[DFT-r2SCAN] Mg2Co3Ni3C2 (P-4m2): calculated E_gap = 0.00 eV
[DFT-HSE06] defect chalcopyrite cadmium gallium selenide, (001) in-plane biaxial strain of +4.5%: calculated E_gap = 2.16 eV; vs experiment: unstrained CdGa2Se4 (defect chalcopyrite, I-4): band gap = 2.32 eV (direct, unpolarized optical absorption)
[HSE06@PBE] rhombohedral Li2BiNbO6 (R3): calculated E_gap = 2.94 eV
[GW (G0W0@LDA)] GeO (Pmn21): calculated E_gap = 2.07 eV
[HSE06@PBE] tetragonal TlSbO2 (P4mm), (001) in-plane biaxial strain of -0.75%: calculated E_gap = 1.66 eV
[HSE06@PBE] monoclinic Si2GeO6 (C2), uniaxially strained by +1% along [010]: calculated E_gap = 6.57 eV
[DFT-r2SCAN] B2 CdAu (Pm-3m): calculated E_gap = 0.00 eV
[GW (G0W0@PBE)] monoclinic HfSSe (C2/m): calculated E_gap = 1.10 eV
[revPBE] Nb6CN5 (P2/m): calculated E_gap = 0.00 eV
[LAK] tetragonal calcium metaplumbate (I4/mcm): calculated E_gap = 0.42 eV
[GW (G0W0@PBE)] rhombohedral Hf2PtNiSn2 (R3m): calculated E_gap = 0.95 eV
[PBE0] orthorhombic titanium orthosilicate (Cmmm), uniaxially strained by -1% along [001]: calculated E_gap = 3.36 eV
[HSE06@PBE] Hf3N4 (I-43d): calculated E_gap = 2.99 eV; vs experiment: Hf3N4 (cubic (c-Hf3N4), I-43d): band gap = 1.8 eV
[HSE06@PBE] cubic SZO: calculated E_gap = 5.17 eV
[optB88-vdW] GaAlPSb (P2221): calculated E_gap = 0.48 eV
[DFT-PBEsol] In2AlSb3 (P3m1), +2% uniaxial strain along [11-20], other dimensions held: calculated E_gap = 0.21 eV
[revPBE] PbSb2O6 (P-31m), at 1.5 GPa: calculated E_gap = 2.05 eV; vs experiment: PbSb2O6 (P-31m) at ambient pressure: band gap = 3.54 eV (powder, UV-vis diffuse reflectance)
[DFT-PBE] cubic nickel germanide (F-43m): calculated E_gap = 0.00 eV
[DFT-r2SCAN] trigonal CdHgZn2S4 (P3m1), (0001) in-plane biaxial strain of +1%: calculated E_gap = 1.14 eV
[AM05] tetragonal CeCu2Ge2 (I4/mmm): calculated E_gap = 0.00 eV; vs experiment: band gap = 0 eV (a metal, no gap)
[DFT-PBE] trigonal NaLiNbSe2 (P3m1): calculated E_gap = 0.00 eV
[PW91] α-germanium selenide (Pnma): calculated E_gap = 0.64 eV; vs experiment: band gap = 1.08 eV (powder, optical reflectance)
[DFT-PBE] rhombohedral magnesium germanium nitride (R-3m), (0001) in-plane biaxial strain of -2%: calculated E_gap = 2.63 eV; vs experiment: MgGeN2 (Pna21): band gap = 4.28 eV (film, optical transmittance)
[DFT (LDA)] tetragonal CaMg2Pb (P4/mmm), using the SrMg2Pb cell parameters: calculated E_gap = 0.00 eV